First-principles data

Experimentally, unstrained BaGe4O9 (P3) has a volume of 13.17 Å³/atom (diffraction). According to MACE-MPA-0 (machine-learned potential), BaGe4O9 (space group P321) (-1.6% biaxial strain in the (11-20) plane) has an average volume per atom of 14 Å³/atom.

According to r²SCAN, B5N4P (space group I-4m2) has a ρ_calc of 3.389 g/cm3, a mean nearest-neighbor separation of 1.630 angstrom, a length of lattice vector a of 2.689 angstrom, a lattice parameter c of 19.11 angstrom and an average distance from the B site to its first coordination shell of 1.606 angstrom.

At the r²SCAN level, Ta3WB3 (space group R3m) (+2.25% uniaxial strain along [0001]) shows an electronic density of states near the Fermi level (within about 0.2 eV) of 0.380 states/eV per atom, a total energy per atom referenced to zero strain of 5.862 meV atom⁻¹ and a uniaxial stress σ (positive in tension) of 6.807 GPa.

According to r²SCAN, KGaSnS4 (space group I-4) has a bulk modulus of 21 GPa.

According to HSE, PbTa2O2F8 (space group P-1) has a calculated bandgap of 6.1 eV.

According to r²SCAN, TiMnPd6 (space group P4/mmm) (at p = 10 GPa) has an electronic density of states near the Fermi level (within about 0.2 eV) of 0.673 states/eV per atom, a DOS spin polarization near E_F of 0.49 %, an isotropic shear modulus μ (Hill approximation) of 84.01 GPa, a VRH-averaged elastic modulus E of 224.4 GPa, a second-order elastic constant C11 of 288.4 GPa and a second-order elastic constant C12 of 194.1 GPa.

According to r²SCANh, La2PbHfO6 (space group R3) (lattice parameters set to La2PbTiO6 values) has an optical absorption threshold at 10 per micron of 4.392 eV, an optical reflectance for 589 nm light of 13.81 %, a n at 589 nm of 2.183, a 589 nm extinction coefficient of 0.000, a n at 193 nm of 2.813 and a 193 nm extinction coefficient of 0.696.

According to PET-MAD-S 1.6 (machine-learned potential), Cs2PdH6 (space group Fm-3m) has a minimum optical phonon frequency ω_min at the Γ point (imaginary modes negative) of 59.12 1/cm.

At the EAM (force field) level, TaW3Cu2 (space group Cmmm) (under uniaxial strain of -1.5% in the [010] direction) (remark: doubtful: it relaxed to a cell whose proportions differ from the given one's by over 8%) shows an average volume per atom of 15 Å³/atom.

At the HSE12 level, MgSc2Fe (space group P4/mmm) (-1% equibiaxial strain in (001)) shows an average volume per atom of 19 Å³/atom.

At the GGA-PBEsol level, MoP2 (molybdenum diphosphide) (space group Cmc21) shows a v_t (polycrystal) of 4.726 km/s and a θ_D^el of 639.9 K.

At the GGA-PBEsol level, CO2 (carbon dioxide) (space group Pnma) shows an effective mass of electrons of 0.84 mₑ.

In the lab, HgS (α (cinnabar), P3121) shows a formation enthalpy of -58.2 kJ/mol (298 K). At the r²SCAN level, HgS (mercury sulfide) (space group P63/mmc) shows a formation energy of -0.1 eV atom⁻¹.

According to MS0, Ga3O (space group P6322) has a formation energy of -0.3 eV atom⁻¹.

At the rev-vdW-DF2 level, RuIr (space group P-3m1) (-3% biaxial strain in the (0001) plane, other dimensions held) (remark: doubtful: the average over energy may be far from the value at the Fermi level itself, and can even change the other way) shows an electronic density of states near the Fermi level (within about 0.2 eV) of 0.848 states/eV per atom.

At the optB88-vdW level, RhGa2 (space group P4/mmm) (lattice parameters set to CoGa2 values) shows an electronic density of states near the Fermi level (within about 0.2 eV) of 0.418 states/eV per atom and an average Fermi velocity of 7.499 10⁵ m/s.